Simulation summary

According to LDA, Ru substituting for Co (6-fold site) in Ti4Co7Ge6 (space group Im-3m) (7.14% Ru) (remark: doubtful: the average over energy may be far from the value at the Fermi level itself, and can even change the other way) has a density of states N(E) averaged over approximately EF ± 0.4 eV of 0.531 states/eV per atom. According to PBE, the LiAl3(100) surface (space group I4/mmm) (8.1 Å slab) has an average nearest-neighbour interatomic distance of 2.779 Å, a separation of the film's two opposite outermost atomic planes of 6.549 Å and a shortest nearest-neighbor distance of 2.721 Å. According to PBE, substitutional O on the N site (O_N) in Ba6N2SbBi (space group P-6m2) (1 of 6 replaced) (remark: doubtful) has a substitution energy E_sub of -3.20 eV. According to PBEsol, LaYAl2O6 (space group P4/mmm) has a volume of 10.4 A^3/atom. According to LDA, a neutral Sb-on-In antisite (Sb_In) (site 1 of 2) in In2GaSb3 (space group P3m1) (in-plane biaxial strain of +2%, (0001) orientation (pseudocubic {111}), 24-atom simulation cell) has a density of states N(E) averaged over approximately EF ± 0.4 eV of 0.182 states/eV per atom. Measurements on ZnS (zincblende, F-43m) find an electron affinity of 3.9 eV. At the SCAN level, the 4H-ZnS(10-10) surface (space group P6_3mc) (16.7 Å slab) shows an EA of 3.85 eV. At the r²SCAN level, the ordered Sc0.5Al0.5N(110) surface (space group P4/mmm) (15.0 Å slab) shows an average nearest-neighbour interatomic distance of 2.097 Å, a separation of the film's two opposite outermost atomic planes of 13.02 Å and a shortest nearest-neighbor distance of 1.973 Å. At the PBE level, In2AlGa3N6 (space group Cm) shows an average distance d_avg from Ga to the 4 nearest atoms of 1.995 Å and an average distance d_avg from Al to the 4 nearest atoms of 1.935 Å. Experiment gives PbO (Pbcm) a volume of 19.22 Å³/atom (diffraction). At the MACE-MPA-0+D3(BJ) (machine-learned potential) level, beta-PbO (space group Pbcm) shows a volume of 19.4 A^3/atom. At the optB88-vdW level, the ordered ZrSi0.5Ge0.5(010) surface (space group Pmn2_1) (14.0 Å slab) (remark: doubtful: it includes the strain energy of another functional's geometry) shows a surface energy σ of 2.18 J/m². At the PBEsol level, Ru2Co4PtGe2Si2 (space group P3m1) (remark: doubtful: the cell and its end members may not have kept one structure) shows a ΔE_mix vs. P3m1 Ru2Co5Ge2Si2 and P3m1 Ru2Pt5Ge2Si2 of -28.73 meV per atom. According to PBE, the (110) surface of Ba2AgSb (space group Fm-3m) (5.9 Å film) has an ionization potential of 2.71 eV.